DFT results

Within r²SCAN, In (indium) (space group I4/mmm) (under biaxial strain of +1.5% in the (001) plane, other dimensions fixed) is found to have a density of states within about 0.2 eV of the Fermi level of 0.442 states/eV per atom, a mean Fermi velocity of 15.40 10⁵ m/s, a Drude plasma energy (mean over directions) of 10.58 eV, a Drude plasma energy (in the basal plane) of 10.77 eV, a Drude plasma energy (along c) of 10.19 eV and a resistivity times mean free path, ρλ (mean over directions) of 7.303 10⁻¹⁶ Ω m². As measured, unstrained In (I4/mmm) has a plasma energy of 10.9 eV (unrestricted Drude plus two-Lorentz fit).
Within rSCAN, LiPt (space group P-6m2) (remark: doubtful) is found to have a density of states within about 0.2 eV of the Fermi level of 0.284 states/eV per atom.